Simulation summary

At the HSE06@PBE level, orthorhombic ordered Mg0.5Zn0.5O in Pmn2_1 (-0.8% biaxial strain in the (001) plane) shows a calculated Eg of 3.53 eV. In experiments on Mg0.5Zn0.5O (alloy, P63mc), the band gap is 4.5 eV (film).
According to LDA, trigonal ordered ZnSe0.5Te0.5 in P3m1 (remark: doubtful: the gap is so narrow that the bands may be inverted) has an effective mass of electrons of 0.06 mₑ.
At the GGA-PBE level, rhombohedral Ag2Cu3NiSi2 in R3m (at 3 GPa) shows a unit cell dimension a of 4.219 Å, a c of 20.67 Å, a density ρ of 8.149 g/cm^3, a ⟨dNN⟩ of 2.482 Å and an avg. 1NN shell distance (Si site) of 2.659 Å.
According to PBE+D4, alpha-quartz silica (remark: doubtful) has a harmonic mean of the directional hole effective masses of 3.528 mₑ.
According to GGA-PBEsol, rhombohedral SrAl2HfO6 in R32 (at 4 GPa) has an effective mass of electrons of 0.68 mₑ.
At the vdW-DF-cx level, Sn3Si3C4Ge2 in P3m1 (+1% uniaxial strain along [1-100], other dimensions held) shows a DOS within ~0.4 eV of EF of 0.146 states/eV per atom.
According to GGA-PBE, trigonal Ta2Nb5VN8 in P3m1 has a volume per atom of 12.9 Å³ per atom.
According to LDA, TiFeO3 in R3c (+2.25% biaxial strain in the (0001) plane, other dimensions held) has a maximum site-projected spin moment of 3.771 Bohr magnetons. In experiments on unstrained TiFeO3 (ilmenite, R-3), the ordered moment is 4 μB (for Fe).
At the r²SCAN+D3(BJ) level, orthorhombic Ta3SbO10 in Pmm2 shows a calculated minimum direct energy gap of 2.753 eV.
According to r²SCAN, trigonal PbTi2SiO8 in P3m1 (at 3 GPa) has an effective mass of electrons of 0.84 mₑ.
According to GGA-PBE, tetragonal Sr2TiRuO6 in I4/m (+0.5% biaxial strain in the (001) plane) has a strain component in the direction normal to (001) of -0.352 %.
According to GGA-PBEsol, monoclinic ZrTi2N3 in P2/m (+2.4% uniaxial strain along [010]) has a volume per atom of 10.3 Å³ per atom.
According to GGA-PBE, monoclinic NaLi2Bi3S6 in C2/m has a unit cell dimension a of 6.965 Å, a lattice parameter b of 12.04 Å, a c of 6.907 Å, a density ρ of 5.214 g/cm^3, a ⟨dNN⟩ of 2.776 Å and a conventional-cell β of 109.7 deg.
At the GGA-PBE level, an ultrathin sheet of In2Ga4Se3S3 (+1.5% uniaxial strain along a shortest lattice vector) shows a harmonic mean of the directional hole effective masses of 2.605 mₑ.
At the GGA-PBE level, Zr3GeO8 in I-42m (-0.8% biaxial strain in the (001) plane) shows a strain energy per atom of 2.387 meV per atom and an average of the two in-plane principal stresses (tension taken as positive) of -3.960 GPa.
At the GGA-PBE level, trigonal HfTiWN3 in P3m1 shows a DOS within ~0.2 eV of EF of 0.481 states/eV per atom.